DFT results

## RbCdCl2Br (P4/mmm), +2% uniaxial strain along [001]
r²SCAN results
volume: 30.4 Å³/atom

## chalcopyrite zinc silicon phosphide
GGA-PBEsol results
volume: 18.7 Å³/atom

## HfZrSi2 (P4/mmm, tetragonal), +1% uniaxial strain along [100]
SevenNet-l3i5 (machine-learned potential) results
volume: 19.6 Å³/atom

## InTe2 (P-3m1, trigonal), -0.5% biaxial strain in the (10-10) plane
GGA-PBEsol results
volume: 29.3 Å³/atom

## ilmenite-type magnesium metastannate
GGA-PBEsol results
volume: 11.3 Å³/atom

## Ta6AlGa (P-4m2, tetragonal)
GGA-PBEsol results
volume: 17.0 Å³/atom

## C14H14Cl2N2O4Pt (C2/c, monoclinic), at 6 GPa
PET-OMat-S+D3(BJ) (machine-learned potential) results
volume: 8.7 Å³/atom
experimental value: C14H14Cl2N2O4Pt (C2/c) at ambient pressure: volume 10.99 Å³/atom (150 K, diffraction)

## RhSn2 (I4/mcm, tetragonal), +1% biaxial strain in the (110) plane
MACE-MPA-0 (machine-learned potential) results
volume: 20.4 Å³/atom
experimental value: unstrained RhSn2 (I4/mcm): volume 19.25 Å³/atom (diffraction)

## Y3Co2In3 (P-62m, hexagonal)
HSE results
volume: 21.7 Å³/atom

## cesium hexachloroniobate(V) (CsNbCl6) (R-3m, rhombohedral)
HSE results
volume: 34.1 Å³/atom

## Rh4PtNi (Pm, monoclinic)
MACE-MPA-0 (machine-learned potential) results
volume: 13.9 Å³/atom

## ZrTaNi2Au2Al2 (P3m1, trigonal)
LDA results
volume: 15.3 Å³/atom

## KAlSe2 (I-42d), at 4 GPa
MACE-MPA-0+D3(BJ) (machine-learned potential) results
volume: 24.7 Å³/atom

## Sn4GeSiC2 (Pm), at 8 GPa
PET-MAD-S 1.6 (machine-learned potential) results
volume: 20.0 Å³/atom

## Mg3WCu12 (P4/mmm, tetragonal)
r²SCAN results
volume: 13.0 Å³/atom

## MoOs3 (Pmmn)
r²SCAN results
volume: 14.4 Å³/atom

## ScIr2Ga (Fm-3m, cubic)
GGA-PBEsol results
volume: 14.8 Å³/atom

## V7Fe (I4/mmm, tetragonal)
r²SCAN results
volume: 12.7 Å³/atom

## BaZn2 (Imma)
HISS results
volume: 26.8 Å³/atom

## TiNi5Cu2 (I4/mmm, tetragonal), -1.6% biaxial strain in the (001) plane
r²SCAN+rVV10 results
volume: 10.9 Å³/atom

## C16H4F10N4 (P-1, triclinic), at 4 GPa
r²SCAN+rVV10 results
volume: 9.0 Å³/atom
experimental value: C16H4F10N4 (P-1) at ambient pressure: volume 10.82 Å³/atom (100 K, diffraction)

## tungsten diselenide (WSe2) (P-3m1, trigonal), at 8 GPa
r²SCAN+rVV10 results
volume: 18.5 Å³/atom
experimental value: WSe2 (P63/mmc) at ambient pressure: volume 20.15 Å³/atom (diffraction)

## Pt2Cu3 (I4/mmm, tetragonal)
mBEEF results
volume: 12.7 Å³/atom

## Ti3SnO (Pm-3m, cubic)
AM05 results
volume: 14.4 Å³/atom